DFT results

Ag2SnF6 [P-31m], on the lattice of Na2SnF6; r²SCAN+D3(BJ)-ATM; lowest zone-center optical phonon frequency (negative if imaginary) -80.45 cm^-1; orientationally averaged electronic relative permittivity ε$_{r}$,∞ 2.848; directionally averaged long-wavelength refractive index 1.688
CSi$_{3}$ [R$\bar{3}$m]; DFT-PBEsol (remark: without LO-TO splitting); ω$_{max}$(Γ) 718 cm^-1
SrNiCl$_{6}$ [R$\bar{3}$m]; DFT (LDA); single-crystal elastic constant C44 27.49 GPa; Poisson's ratio from the Hill-averaged bulk and shear moduli 0.312; polycrystalline longitudinal sound velocity 4.115 km s⁻¹; shear sound speed (polycrystalline) 2.150 km s⁻¹; elastic-constant Debye temperature T$_{D}$ 259.0 K
silica [P2$_{1}$/c], under biaxial strain of +1.5% in the (100) plane, other dimensions fixed; DFT-PBEsol (remark: without LO-TO splitting); ω$_{max}$(Γ) 1189 cm^-1; vs experiment: unstrained SiO2 (rutile (stishovite), P42/mnm): highest zone-centre phonon 967 cm⁻¹ (Raman scattering)
Mg$_{2}$InSc$_{3}$Cu$_{6}$ [Immm]; PET-OMat-S (machine-learned potential); bulk modulus K 83 GPa
CoIn [Pm$\bar{3}$m], at the lattice parameters of RhIn; DFT (r2SCAN); density of states within about 0.2 eV of the Fermi energy 0.889 states/eV per atom; mean Fermi velocity ⟨v$_{F}$⟩ 4.040 10⁵ m/s; degree of spin polarisation around E$_{F}$ -61.12 %; largest local spin magnetic moment μ$_{spin}$ 1.250 μ_B
chalcopyrite ZnSiSb$_{2}$; DFT (LDA); ΔE$_{f}$ 0.05 eV/atom
La$_{2}$Zn$_{2}$PSbO$_{2}$ [P4mm], +1.5% axial strain in the [100] direction; DFT-PBEsol; lowest zone-center optical phonon frequency (negative if imaginary) 60.79 cm^-1
MgZrZn [P4/nmm]; DFT-PBEsol; volume per atom 19.1 A^3/atom
Li$_{2}$CrOBr$_{5}$ [Cm]; hybrid DFT (HSE06); lowest zone-center optical phonon frequency (negative if imaginary) 16.32 cm^-1
Zr3N2 [R-3m], +2.4% uniaxial strain along [1-100]; HSEsol; density of states within about 0.2 eV of the Fermi energy 0.315 states/eV per atom; elastic strain energy 8.818 meV atom⁻¹; uniaxial tensile stress (negative in compression) 8.242 GPa
Rb3TeF [Pm-3m], +2% biaxial strain in the (001) plane; hybrid DFT (HSE06); volume per atom 35.3 A^3/atom
K2CuF2Br2 [C2/m]; PBEsol+U; largest local spin magnetic moment μ$_{spin}$ 0.681 μ_B
In$_{3}$Ga$_{2}$AsBi$_{4}$ [R3m]; AM05 (remark: doubtful: it includes the strain energy of another functional's geometry); ΔE$_{f}$ 0.02 eV/atom
YPbO$_{2}$Cl [I4mm]; DFT-PBEsol; lowest zone-center optical phonon frequency (negative if imaginary) 63.93 cm^-1; orientationally averaged electronic relative permittivity ε$_{r}$,∞ 4.917; directionally averaged long-wavelength refractive index 2.217; extraordinary minus ordinary refractive index -0.075
Ba$_{2}$ZrSnN$_{4}$ [I$\bar{4}$]; DFT (r2SCAN) (remark: without LO-TO splitting); ω$_{max}$(Γ) 749 cm^-1
Na$_{2}$CdGeS$_{4}$ [I$\bar{4}$]; DFT (r2SCAN); ΔE$_{f}$ -0.96 eV/atom
Ti$_{2}$ZnGa [P4/mmm]; hybrid DFT (HSE06); ΔE$_{f}$ -0.35 eV/atom
MgZn$_{2}$O$_{3}$ [Cmc2$_{1}$]; DFT-PBEsol; lowest zone-center optical phonon frequency (negative if imaginary) 77.82 cm^-1; average κ$_{L}$ at 300 K 24.99 W m-1 K-1; direction-averaged lattice contribution to the thermal conductivity at 300 K with every element isotopically pure 26.70 W m-1 K-1
HfTi$_{2}$GeC$_{4}$ [P3m1]; DFT-PBEsol; ΔE$_{f}$ -0.03 eV/atom
wolframite-type NiMoO4 [P2/c], +2% biaxial strain in the (010) plane; hybrid DFT (HSE06) (remark: not the ground state); volume per atom 10.8 A^3/atom
ordered In$_{0.25}$Al$_{0.75}$Sb$_{0.25}$As$_{0.75}$ [P3m1]; DFT-PBEsol; bulk modulus K 62 GPa
Ti$_{2}$VSn [P4/mmm]; MS-B86bl; density of states within about 0.2 eV of the Fermi energy 0.761 states/eV per atom; mean Fermi velocity ⟨v$_{F}$⟩ 3.146 10⁵ m/s
Sr3As2P [P-62m]; r²SCAN+rVV10; volume per atom 29.7 A^3/atom
Mn2FeCo [Pmm2], at 4 GPa; hybrid DFT (HSE06); computed bandgap 0.00 eV
SrCd$_{2}$N$_{2}$ [P$\bar{3}$m1], at the lattice parameters of SrCa$_{2}$N$_{2}$; DFT (r2SCAN); computed bandgap 0.00 eV
MoPbO$_{2}$ [C2/m]; hybrid DFT (HSE06); computed bandgap 0.00 eV
ZrMoV4 [F-43m]; hybrid DFT (HSE06); ΔE$_{f}$ 0.01 eV/atom
Cd2HgZnTe3S [Pmm2]; r²SCAN+D3(BJ)+SOC; ΔE$_{f}$ -0.49 eV/atom
Ba6Sr2MgCa3 [Imm2], +1.5% uniaxial strain along [100]; GAM; elastic strain energy 0.457 meV atom⁻¹; uniaxial tensile stress (negative in compression) 0.278 GPa
ordered Cd$_{0.5}$Zn$_{0.5}$S [R3m], -2.4% axial strain in the [0001] direction; PBEsol on HSE06 bands+SOC (remark: doubtful); spherically averaged electron mobility μ$_{n}$ (300 K) 399.4 cm²/(V s); electron mobility along the stress direction at 300 K 399.1 cm²/(V s); electron mobility μ$_{e}$ at 300 K averaged over directions normal to the stress axis 399.5 cm²/(V s); hole mobility at 300 K averaged over x, y and z 31.31 cm²/(V s); longitudinal hole mobility μ$_{h}$ (along the stress, T = 300 K) 21.73 cm²/(V s); μ$_{p}$ (⊥ stress, avg., 300 K) 36.10 cm²/(V s)
Y$_{4}$SbS$_{3}$ [Cmmm]; DFT-PBEsol; elastic-constant Debye temperature T$_{D}$ 361.5 K